Compound & Space group & System & Functional & Remark & Mean atomic volume [Å3/atom] & lab value \\
\hline
ilmenite NiTiO3 & R-3 & - & rigid-ion Morse (force field) & not the ground state & 10 & volume = 10.11 Å³/atom (diffraction) \\
YBaNO & P4/mmm & - & WC & - & 18 & - \\
VFe3O6 & R3 & - & BEEF-vdW & not the ground state & 10 & - \\
Rh$_2$Mn & C2/m & - & r2SCAN & not the ground state & 14 & - \\
TiHfZnMgN$_4$ & P2/m & - & HSE06 & - & 10 & - \\
zeta′-SnAu$_5$ & - & uniaxially strained by +1.5% along [0001] & LDA & - & 18 & unstrained SnAu5 (R32): volume = 17.88 Å³/atom (diffraction) \\
omega-phase Ti & - & uniaxially strained by +0.75% along [0001] & r2SCAN & - & 17 & unstrained Ti (P63/mmc): volume = 17.66 Å³/atom (diffraction) \\
HgCd$_3$Sb$_4$As$_4$ & R3m & (0001) biaxial strain, ε = +3% & PBEsol & - & 25 & - \\
AlAu$_2$Cd & Cm & - & r2SCAN & - & 18 & - \\
AlPd$_2$Ba & P6$_3$/mmc & - & r2SCAN & - & 24 & - \\
GaPdMo & P$\bar{6}$m2 & - & r2SCAN & - & 15 & - \\
AlCuPd$_2$ & P4/mmm & - & TM & - & 13 & - \\
AlGa$_5$P$_4$Sb$_2$ & Pmm2 & (001) biaxial strain, ε = +1.5% & PBEsol & - & 23 & - \\
SnAuIn & F$\bar{4}$3m & - & OFR2 & - & 24 & - \\
Ga$_2$Zn$_2$Y & I4/mmm & at 4.5 GPa & PBEsol & - & 17 & - \\
Na$_2$Cs$_4$PAs & P$\bar{6}$m2 & - & r2SCAN+SOC & - & 40 & - \\